B2 TmAu: calculated and measured properties

Volume: calculated: MS2 21.38 Å³/atom; DFT-PBEsol 21.34 Å³/atom; SCAN 21.21 Å³/atom; revPBE+D3 21.33 Å³/atom; BEEF-vdW 22.78 Å³/atom; PBE+D3 21.57 Å³/atom; DFT-r2SCAN 21.82 Å³/atom; r²SCAN+D4 21.62 Å³/atom; PBE0 22.13 Å³/atom; OFR2 21.36 Å³/atom; DFT (LDA) 20.62 Å³/atom; DFT-HSE06 22.13 Å³/atom; SevenNet-0 (machine-learned potential) 22.49 Å³/atom; DFT-PBE 22.41 Å³/atom | expt.: 21.80 Å³/atom (diffraction); 21.73 Å³/atom (diffraction)
Lattice constant a: calculated: DFT-r2SCAN 3.521 Å; PBE0 3.537 Å; rVV10 3.576 Å; vdW-DF-cx 3.501 Å; DFT-HSE06 3.537 Å; HSEsol 3.5 Å; vdW-DF2 3.646 Å; DFT (LDA) 3.455 Å; revPBE 3.578 Å; AM05 3.497 Å; revTPSS 3.505 Å; BLYP 3.609 Å; DFT-PBE 3.552 Å; DFT-PBEsol 3.496 Å | expt.: 3.52 Å (diffraction); 3.516 Å (CsCl type, 298 K)